Simulation summary

With SCAN, we obtain for Pb2HfSnO6 (space group Fm-3m) a volume of 14 Å³/atom.
With GFN1-xTB (tight binding), we obtain for ordered Ge0.2Si0.8C (space group R3m) a volume of 11 Å³/atom.
Calculations on Si3C (space group P3m1) ((0001) biaxial strain, ε = +0.8%) with DFT-PBEsol yield a density of states within about 0.4 eV of the Fermi level of 0.211 states/eV per atom, an energy relative to the unstrained cell of 0.555 meV/atom and a mean in-plane stress, positive in tension of 1.382 GPa.
Calculations on SnCO4 (space group I-4) ((001) biaxial strain, ε = +1.2%) with GW (G0W0@PBE) yield a calculated smallest direct gap of 5.168 eV.
With PET-MAD-S 1.6 (machine-learned potential), we obtain for Na2LiTe3 (space group Cmcm) a lowest optical phonon at the zone centre (negative if imaginary) of -55.00 cm⁻¹.
Calculations on CuIn2Al3O8 (space group Cm) ((001) biaxial strain, ε = +0.8%) with MACE-MPA-0 (machine-learned potential) yield an energy relative to the unstrained cell of 1.024 meV/atom and a mean in-plane stress, positive in tension of 1.808 GPa.
With DFT-PBE, we obtain for ordered Hf0.5Zr0.5O2 (space group P-4m2) ((110) biaxial strain, ε = +0.5%) a strain normal to the (110) plane of -0.198 %.
Calculations on RuNiAl2 (space group P4/mmm) ((001) biaxial strain, ε = -3%) with DFT-PBE yield a density of states within about 0.2 eV of the Fermi level of 0.353 states/eV per atom, a mean Fermi velocity of 5.403 10⁵ m/s, an energy relative to the unstrained cell of 24.10 meV/atom and a mean in-plane stress, positive in tension of -10.21 GPa.
Calculations on ordered Cd0.8Hg0.2Te (space group I-4) ((001) biaxial strain, ε = +2%) with Stillinger-Weber (force field) yield a volume of 35 Å³/atom.
Calculations on Fe7Co (space group P2/m) ((100) biaxial strain, ε = +0.8%) with MACE-MPA-0 (machine-learned potential) yield a volume of 12 Å³/atom.
Calculations on Ru (under biaxial strain of +2% in the (0001) plane, other dimensions fixed) with DFT (LDA) (remark: without LO-TO splitting) yield a highest zone-center phonon frequency of 262 cm-1.
Calculations on ordered Hf0.2Zr0.8N (space group C2/m) with SevenNet-l3i5 (machine-learned potential) yield a lowest optical phonon at the zone centre (negative if imaginary) of 108.9 cm⁻¹.
Calculations on ScGaO3 (space group P63/mmc) ((11-20) biaxial strain, ε = +1.2%) with DFT-HSE06 yield a calculated smallest direct gap of 4.686 eV.
With optB88-vdW, we obtain for PbSnO2 (space group P4mm) an elastic constant C11 of 67.66 GPa, an elastic constant C12 of 72.00 GPa, an elastic constant C13 of 13.76 GPa, an elastic constant C33 of 21.50 GPa and an elastic constant C44 of 16.78 GPa.
Calculations on TlInPAs (space group Pmm2) with PBEsol+D3 yield a calculated band gap of 0.0 eV.
With PW91, we obtain for Bi (space group P4/nmm) (remark: doubtful) a density of states within about 0.2 eV of the Fermi level of 0.651 states/eV per atom.
With DFT-PBE, we obtain for Pb2TiNbO6 (space group P4/mmm) (remark: doubtful: it includes the strain energy of another functional's geometry) a formation energy of -2.1 eV/atom.
With optB88-vdW, we obtain for ordered Nb0.5Ta0.5P (space group P-6m2) (uniaxial [1-100] strain of -2%) a density of states within about 0.2 eV of the Fermi level of 0.171 states/eV per atom and a mean Fermi velocity of 3.638 10⁵ m/s.
Calculations on AlGaPAs (space group Pmc21) with HSE06@PBE yield a calculated smallest direct gap of 2.014 eV.
With DFT-PBEsol, we obtain for ZrS2 (space group P21/c) (remark: doubtful: it includes the strain energy of another functional's geometry) an energy relative to the Fm-3m structure of -222.2 meV/atom.
In experiments on MnCo2Si (Fm-3m), the formation enthalpy is -169.6 kJ/mol (powder, 298 K, high-temperature direct synthesis calorimetry). With MACE-MPA-0 (machine-learned potential), we obtain for L21 MnCo2Si a formation energy of -0.5 eV/atom.
With rev-vdW-DF2, we obtain for SnSSe (space group P63mc) a volume of 24 Å³/atom.
Calculations on InGaS3 (space group R3c) (under biaxial strain of +3% in the (0001) plane, other dimensions fixed) with DFT-r2SCAN yield a lowest optical phonon at the zone centre (negative if imaginary) of 45.37 cm⁻¹.
Calculations on RuPt2Ni (space group P4/mmm) (-3.6% uniaxial strain along [110]) with DFT-PBEsol (remark: without LO-TO splitting) yield a highest zone-center phonon frequency of 239 cm-1.